Computed values

1. BeIn2Si4As8 in I-4, #82: HSE06 hybrid DFT theoretical least direct gap 1.46 eV
2. SnS in P21/m: HSE06 hybrid DFT theoretical least direct gap 1.24 eV [observed: SnS (orthorhombic layered Pmcn, Pnma): smallest direct gap = 1.29 eV (300 K, polarised photoluminescence)]